{"compound": "rhombohedral Cs4CdNi3F12", "space_group": "R-3m", "system": "+3.6% biaxial strain in the (0001) plane, other dimensions held", "method": "r2SCAN", "nearest-neighbor distance averaged over all atoms [Å]": 2.278, "minimum first-shell distance around Cd [Å]": 2.307, "distance from cadmium to the furthest atom in its first coordination sphere [Å]": 2.307}
{"compound": "monoclinic HfVS4", "space_group": "P21/m", "method": "WC", "total magnetic moment per atom [μB per atom]": 0.17}
{"compound": "trigonal HgTe", "space_group": "P3221", "experimental value": "HgTe (zinc blende, F-43m): highest zone-centre phonon = 116 cm⁻¹ (film, 1.5 K, resonant Raman scattering)", "method": "PBEsol", "remark": "without LO-TO splitting", "ω_max(Γ) [cm^-1]": 165}
{"compound": "orthorhombic ZrGeO4", "space_group": "Cmmm", "experimental value": "ZrGeO4 (I41/a): highest zone-centre phonon = 802 cm⁻¹ (powder, Raman spectroscopy)", "method": "PBEsol", "remark": "without LO-TO splitting", "ω_max(Γ) [cm^-1]": 781}
{"compound": "tetragonal MnFeAl2", "space_group": "P4/mmm", "system": "-1% uniaxial strain along [100]", "method": "PET-OMat-S (machine-learned potential)", "E(ε) − E(0) [meV/atom]": 0.666, "uniaxial normal stress (compression negative) [GPa]": -1.693}
{"compound": "tetragonal PbSiO4", "space_group": "I-4", "method": "PBE", "remark": "without LO-TO splitting", "ω_max(Γ) [cm^-1]": 863}
{"compound": "cubic TiSiO4", "space_group": "F-43m", "method": "LDA", "remark": "without LO-TO splitting", "ω_max(Γ) [cm^-1]": 1087}
{"compound": "Co", "space_group": "Fm-3m", "system": "spins ferromagnetic", "experimental value": "Co (cubic close-packed (fcc), nanocrystalline, Fm-3m): ordered moment = 1.8 μB (film, 21.6 nm, for Co, 300 K, SQUID magnetometry)", "method": "LDA", "density of states N(E) averaged over approximately EF ± 0.4 eV [states/eV per atom]": 1.309, "spin polarization ratio near the Fermi energy [%]": -43.33, "highest spin moment of any atom [Bohr magnetons]": 1.538}
{"compound": "Cs2KNi3F9", "space_group": "P63/mmc", "method": "PBE+U", "total magnetic moment per atom [μB per atom]": 0.00}
{"compound": "tetragonal PbAl2TiO6", "space_group": "P4/mmm", "method": "MACE-MPA-0 (machine-learned potential)", "formation enthalpy [eV atom⁻¹]": -2.31}
{"compound": "monoclinic LaCu2AlO4", "space_group": "C2/m", "system": "at 10 GPa", "method": "SevenNet-l3i5+D3(BJ) (machine-learned potential)", "average volume per atom [A^3/atom]": 12.4}
{"compound": "alpha-Ti", "space_group": "P63/mmc", "system": "+2.4% biaxial strain in the (0001) plane, other dimensions held", "method": "PBEsol", "nearest-neighbor distance averaged over all atoms [Å]": 2.858, "minimum first-shell distance around Ti [Å]": 2.858, "distance from titanium to the furthest atom in its first coordination sphere [Å]": 2.966}
{"compound": "tetragonal LiCaSb", "space_group": "P4/nmm", "method": "PET-OMat-S+D3(BJ) (machine-learned potential)", "K0 [GPa]": 41}
{"compound": "orthorhombic MnCoPdNi", "space_group": "Pmmm", "system": "-1% biaxial strain in the (001) plane", "method": "LDA", "total magnetic moment per atom [μB per atom]": 1.23}
{"compound": "Al4TeSeS2", "space_group": "P3m1", "system": "at 3 GPa", "method": "r2SCAN+D3(BJ)", "unit cell dimension a [Å]": 3.681, "cell length c [Å]": 15.58, "D_calc [g/cm^3]": 3.438, "nearest-neighbor distance averaged over all atoms [Å]": 2.408, "minimum first-shell distance around Te [Å]": 2.563, "distance from tellurium to the furthest atom in its first coordination sphere [Å]": 2.563}
{"compound": "SnSTe", "space_group": "F-43m", "method": "PBE+SOC", "calculated bandgap [eV]": 0.00}